Calculations on tetragonal ZrO₂ with GGA-PBE yield a volume of 11.6 Å³/atom. Experiment gives it a volume of 11.13 Å³/atom (diffraction).

Calculations on MgCuNi (P3m1) with GGA-PBEsol yield a volume of 13.0 Å³/atom.

With GGA-PBEsol, we obtain for AlGaO₃ (Cm) a volume of 10.0 Å³/atom.

Calculations on CoAuSi2As2 (R3m) with GGA-PBEsol yield a volume of 16.5 Å³/atom.